First-principles data

Calculations on hexagonal N3Ta2V (P-6) with vdW-DF-cx (remark: doubtful) yield a density of states within about 0.2 eV of the Fermi energy of 0.187 states/eV per atom. In experiments on GaInO3 (β-Ga2O3 type, C2/m), the band gap is 3.3 eV (approximate). With HSE06@PBE, we obtain for monoclinic GaInO3 (Cm) a computed band gap of 2.52 eV. In the lab, unstrained LiNbO3 (R3c) shows a smallest direct gap of 4.3 eV (single crystal, 298 K, direct transition). With HSE06@PBE, we obtain for ferroelectric LiNbO3 (R3c) (-0.5% uniaxial strain along [1-100]) a computed E_g^dir of 5.475 eV. Calculations on orthorhombic Hf2O8TiZr (Amm2) with PET-OMAD-S+D3(BJ) (machine-learned potential) yield a cell volume per atom of 10.4 Å³/atom. In experiments on In0.5Al0.5N (alloy, wurtzite, P63mc), the optical gap is 2.56 eV (film, sputtered on sapphire, degenerate n-type 10^20-10^21 cm-3, Burstein-Moss shifted). With HSE06@PBE, we obtain for trigonal ordered In0.5Al0.5N (P3m1) a computed band gap of 1.69 eV. With PBEsol, we obtain for cubic Ag2F6KV (Fm-3m) a magnetic moment of 0.16 μB per atom. Calculations on monoclinic CaCl4Mg (C2/m) with r2SCAN+D4 yield a direction-averaged hole mass m_h (harmonic mean) of 1.298 m₀. Calculations on rhombohedral Hf2O10Ti2Zr (R3m) with r2SCAN yield an a-axis lattice constant of 3.526 Å, a c-axis lattice parameter of 42.47 Å, a D_calc of 7.670 g/cm^3 and an average nearest-neighbour interatomic distance of 2.106 Å. With rVV10, we obtain for trigonal GaGe2ScTe5 (P3m1) (remark: without LO-TO splitting) a maximum zone-center phonon frequency (no LO-TO splitting) of 216 cm^-1. Calculations on triclinic Al4AsPSb2 (P1) with LDA (remark: doubtful) yield a direction-averaged hole mass m_h (harmonic mean) of 0.363 m₀. Calculations on orthorhombic BaCaO6Zr2 (Amm2) with PBEsol yield a m_e* of 0.78 m₀. Measurements on unstrained Cs2LiS4V (Fddd) find a volume of 29.98 Å³/atom (diffraction). With LDA, we obtain for orthorhombic Cs2LiS4V (Fddd) (+1.2% uniaxial deformation along [010]) a cell volume per atom of 27.7 Å³/atom. With SevenNet-0 (machine-learned potential), we obtain for hexagonal C2SiTi (P6_3mc) a lowest optical-branch frequency at the BZ center (negative for an imaginary mode) of 90.67 cm^-1. Calculations on orthorhombic copper germanium telluride (Imm2) ((100) plane strained biaxially by +1%) with PBE yield a density of states within about 0.2 eV of the Fermi energy of 0.179 states/eV per atom. With PBE, we obtain for orthorhombic C4Ge2HfSi5 (Pmm2) ((100) plane strained biaxially by -0.8%) an a-axis lattice constant of 3.398 Å, a unit cell dimension b of 3.366 Å, a c-axis lattice parameter of 14.99 Å, a D_calc of 4.962 g/cm^3, an average nearest-neighbour interatomic distance of 2.044 Å and a shortest Ge–neighbor distance in the first coordination shell of 2.293 Å. When WS2 (P63/mmc) is measured, the band gap is 1.35 eV (2H, bulk). Calculations on tungstenite (tungsten disulfide) (P6_3/mmc) with GW (G0W0@PBE) yield a computed band gap of 1.40 eV. Calculations on a sheet of WSSe (+0.8% biaxial strain in its plane) with GFN1-xTB (tight binding) yield an E_strain of 1.574 meV atom⁻¹ and a mean in-plane 2D stress (positive = tensile) of 1.012 N/m. Calculations on SrZrSb2 (R-3m) with PET-MAD-S 1.6 (machine-learned potential) yield a cell volume per atom of 30.3 Å³/atom. Calculations on orthorhombic antimony telluride (Pnma) (-2.4% uniaxial deformation along [001]) with HSE06@PBE (remark: doubtful: the step to a band edge, which was taken from another method's bands, may not hold here) yield a computed E_g^dir of 0.661 eV. Calculations on cubic ordered Sn0.5Si0.5O2 (F-43m) with PBE yield a lowest optical-branch frequency at the BZ center (negative for an imaginary mode) of -125.4 cm^-1, an average high-frequency dielectric constant of 2.247, a static refractive index n(0) averaged over directions of 1.499 and a Δn (n_e − n_o) of 0.000. Calculations on monoclinic Cd4S4SeZn (Cm) (-1.2% uniaxial deformation along [010]) with SevenNet-l3i5 (machine-learned potential) yield an E_strain of 0.533 meV atom⁻¹ and a longitudinal stress in uniaxial tension (+) or compression (−) of -0.556 GPa. Calculations on ZrHfMo4N6 (P-3m1) (-3% uniaxial strain along [0001], other dimensions held) with PBEsol yield a density of states within about 0.4 eV of the Fermi energy of 0.338 states/eV per atom, an E_strain of 23.80 meV atom⁻¹ and a longitudinal stress in uniaxial tension (+) or compression (−) of -24.65 GPa. With TPSS, we obtain for tetragonal O6Sr2TiZr (P4/mmm) a cell volume per atom of 13.3 Å³/atom. With PBEsol, we obtain for tetragonal bismuth oxytelluride (I4/mmm) a density of states within about 0.2 eV of the Fermi energy of 0.046 states/eV per atom. Calculations on ZnGePSb (Pmm2) with revPBE yield a density of states within about 0.2 eV of the Fermi energy of 0.173 states/eV per atom and an average Fermi velocity of 3.666 10⁵ m/s. Calculations on hexagonal YAlO3 (P63/mmc) with PBE0@PBE yield a computed E_g^dir of 6.478 eV. With r2SCAN, we obtain for orthorhombic Al2B3Sb5 (Imm2) a cell volume per atom of 22.3 Å³/atom. Calculations on rhombohedral Ge5Si9 (R3m) with MACE-MPA-0 (machine-learned potential) yield a formation enthalpy of 0.01 eV/atom. Calculations on trigonal CdMgO6Zn4 (P3m1) with PBE (remark: doubtful: it includes the strain energy of another functional's geometry) yield a formation enthalpy of -1.52 eV/atom. Calculations on monoclinic Mn6NaO12Tl (P2) with PBE+U yield a formation enthalpy of -1.84 eV/atom. With rev-vdW-DF2, we obtain for tetragonal MgO4Pb3 (I4mm) ((001) plane strained biaxially by +0.75%) an ε_⊥ (normal to the (001) plane) of -1.397 %. Calculations on SnSi5Ge6 (Cm) with GFN1-xTB (tight binding) yield a cell volume per atom of 23.8 Å³/atom.